At the PBEsol level, tetragonal RbScO2 (P4/nmm) shows a formation enthalpy of -2.77 eV atom⁻¹.
At the MS2 level, tetragonal Ni2CuPb (I4/mmm) (remark: doubtful: it includes the strain energy of another functional's geometry) shows a formation enthalpy of 0.14 eV atom⁻¹.
According to PBEsol+D3(BJ), orthorhombic Cd3Te2Se (Cmc2_1) has an alloy formation enthalpy from the P63mc parent compounds CdSe and CdTe of 3.556 meV per atom.
At the PBEsol level, ScInN2 (Pmmn) (-1% uniaxial strain along [001]) shows an atomic volume of 11.8 Å³/atom.
At the HSE06 level, tetragonal MgAg2SiSe4 (I-4) shows a computed Eg^dir of 2.298 eV and an orientationally averaged effective hole mass (harmonic average) of 0.944 m0.
According to PBEsol, TiNiAl4 (Amm2) has a formation enthalpy of -0.38 eV atom⁻¹.
According to LDA, rhombohedral GaAl5N5P (R3) has a computed Eg of 2.28 eV.
At the rVV10 level, monoclinic W3MoS4O4 (Pm) shows a computed Eg of 0.67 eV.
According to LDA, trigonal RhPt2 (P-3m1) has an atomic volume of 14.3 Å³/atom.
At the PBEsol level, Ti2TaMo3 (Cmmm) (+1% uniaxial strain along [100]) shows a near-Fermi-level density of states (DOS, window half-width ≈ 0.2 eV) of 1.440 states/eV per atom, a ΔE vs. the undeformed cell of 0.414 meV per atom and a uniaxial stress (tension positive) of 0.850 GPa.
In experiments on LiCrO2 (R-3m), the volume is 8.76 Å³/atom (diffraction). According to HSE06, layered LiCrO2 has an atomic volume of 8.8 Å³/atom.
In experiments on BAs (F-43m), the bulk modulus is 148 GPa (cubic). At the AFQMC level, zincblende BAs shows a K0 of 144 GPa.
At the r2SCAN level, cubic CrAg3Te4 (P-43m) shows a lowest zone-center optical phonon frequency (negative if imaginary) of 26.68 1/cm.
According to PBEsol, BaCaS2 (R-3m) (+1.6% biaxial strain in the (0001) plane, other dimensions held) has a computed Eg of 1.97 eV.
At the SevenNet-l3i5 (machine-learned potential) level, rhombohedral SrRuPb2O6 (R-3) shows a K0 of 82 GPa.
At the PBEsol level, tetragonal SrTa2Si2C (P4/mmm) shows a near-Fermi-level density of states (DOS, window half-width ≈ 0.2 eV) of 0.436 states/eV per atom, a shear modulus (VRH average) of 86.47 GPa, a VRH Young's modulus of 216.4 GPa, an elastic stiffness constant C11 of 327.2 GPa, an elastic stiffness constant C12 of 105.3 GPa and an elastic stiffness constant C13 of 65.20 GPa.
At the SevenNet-0 (machine-learned potential) level, WNi2 (Immm) (+2% biaxial strain in the (001) plane, other dimensions held) shows a lowest zone-center optical phonon frequency (negative if imaginary) of 127.5 1/cm.
According to HSE06, tetragonal ZnCd4Se5 (I-4) has a computed Eg of 1.60 eV.
According to PET-OMat-S+D3(BJ) (machine-learned potential), monoclinic BiSbSTe2 (P2/m) has an atomic volume of 29.9 Å³/atom.
At the MACE-MPA-0 (machine-learned potential) level, VCo3Ga4 (P4/mmm) shows a formation enthalpy of -0.25 eV atom⁻¹.
According to SevenNet-l3i5 (machine-learned potential), orthorhombic ZnAlNO (Pca2_1) has a formation enthalpy of -1.50 eV atom⁻¹.
In the lab, GeS (Pnma) shows a volume of 20.48 Å³/atom (diffraction). According to rVV10, orthorhombic GeS (Pnma) has an atomic volume of 22.2 Å³/atom.
As measured, B6C (Cmcm) has a volume of 8.21 Å³/atom (diffraction). At the SCAN+rVV10 level, B6C (R-3m) shows an atomic volume of 7.7 Å³/atom.
In the lab, unstrained TaB (Cmcm) shows a band gap of 0 eV (a metal, no gap). At the HSEsol level, CrB-type TaB ((001) biaxial strain, ε∥ = +1.6%, ε⊥ = 0) shows a computed Eg of 0.00 eV.
According to PBEsol, LaCuAl5 (P4/mmm) has an elastic stiffness constant C33 of 161.8 GPa, an elastic stiffness constant C44 of 31.22 GPa, a Hill-averaged Poisson ratio of 0.255, a longitudinal wave speed cL in a polycrystal of 5.688 km/s, a S-wave velocity of the polycrystalline material of 3.261 km/s and a ΘD (elastic) of 405.4 K.
At the r2SCAN level, Zr3Sc3Ru2Pd4 (I4/mmm) (+1.6% biaxial strain in the (110) plane) (remark: doubtful) shows a ΔE vs. the undeformed cell of 7.232 meV per atom.
At the PET-OMat-S (machine-learned potential) level, monoclinic GaAl3AsP2Sb (Cm) shows an atomic volume of 23.7 Å³/atom.
According to PET-OMat-S (machine-learned potential), cubic ZrZn2Ga (Fm-3m) (remark: without LO-TO splitting) has an ω_max(Γ) of 177 1/cm.
According to PBEsol, tetragonal LaSc2Ga3 (P4/mmm) (remark: without LO-TO splitting) has an ω_max(Γ) of 228 1/cm.
According to AM05, monoclinic Cs2Rb2Au2HCl (P2/m) (remark: doubtful: it includes the strain energy of another functional's geometry) has a formation enthalpy of -0.55 eV atom⁻¹.
At the MS-B86bl level, trigonal TiMnTe4 (P-3m1) (at a pressure of 1.5 GPa) shows a net spin moment of 0.50 μB per atom.
According to r2SCAN, Ta2In (I4/mmm) (on the lattice of V2In) has a lowest zone-center optical phonon frequency (negative if imaginary) of 185.6 1/cm.